Computed values

Formula	Symmetry	System	Functional	Remark	Result	measured
Zr5Ta3	P4/mmm	-	HSE06 hybrid DFT	doubtful: it relaxed to a cell whose proportions differ from the given one's by over 8%	formation enthalpy 0.23 eV/atom	-
dicopper antimonide	Fm-3m	in the Rh2Sb lattice	r2SCAN meta-GGA	-	density of states within about 0.2 eV of the Fermi energy 0.357 states/eV per atom; mean Fermi velocity ⟨vF⟩ 9.463 10⁵ m/s	-
Al3Cu2La	P6/mmm	-	r2SCAN meta-GGA	-	density of states within about 0.2 eV of the Fermi energy 0.277 states/eV per atom; isotropically averaged Drude plasma energy 4.435 eV; bare in-plane plasma frequency ωp,ab 4.558 eV; c-axis Drude plasma frequency 4.178 eV; bulk resistivity × MFP, directional mean 17.61 10⁻¹⁶ Ω m²; ρλ figure of merit for basal-plane transport 16.33 10⁻¹⁶ Ω m²	-
Ti3GeTe8	P2	-	HSE06 hybrid DFT	doubtful: the cell and its end members may not have kept one structure	alloy formation enthalpy from the Pbcn parent compounds GeTe2 and TiTe2 43.73 meV/atom	-
Be3CdS2Te2	Pm	-	LMBJ	-	conduction-band effective mass 0.30 m_e	-
AlAgSeTe	Cc	-	r2SCAN+SOC	-	average volume per atom 27.6 A^3/atom	-
PdTa4	Fmmm	-	PET-OMAD-S (machine-learned potential)	-	lowest optical-branch frequency at the BZ center (negative for an imaginary mode) 41.84 cm^-1	-
CdZnSeTe	P3m1	-4.5% biaxial strain in the (0001) plane	GGA-PBEsol	-	lowest optical-branch frequency at the BZ center (negative for an imaginary mode) 20.21 cm^-1	-
IrZrLiSi	F-43m	-	TM	-	calculated minimum direct band gap 2.119 eV	-
ScSbNi2O6	R3	under biaxial strain of -0.5% in the (11-20) plane	evGW0@r2SCAN	not the ground state; doubtful: the step to a band edge, which was taken from another method's bands, may not hold here	calculated band-gap energy 4.35 eV	-
rhombohedral perovskite CuLaO3	-	-	DFT-LDA	-	average volume per atom 11.1 A^3/atom	volume = 11.54 Å³/atom (diffraction)
Sn2HgMgAsP3	P1	-	r2SCAN meta-GGA	-	P–neighbour distance averaged over the 4 closest atoms 2.542 Å	-
ordered TaSi0.5Ge0.5	P2/m	-	HSE06 hybrid DFT	-	average volume per atom 16.1 A^3/atom	-
In2C3N6	C2/m	-	GGA-PBEsol	without LO-TO splitting	ω_max(Γ) 2097 cm^-1	-
Pt2PdFe	P4/mmm	-	GGA-PBEsol	-	formation enthalpy -0.15 eV/atom	-
diarsenic pentasulfide	Fdd2	-	r2SCAN meta-GGA	-	polycrystalline shear wave velocity 1.438 km s⁻¹; elastic Debye temperature θD 151.8 K	-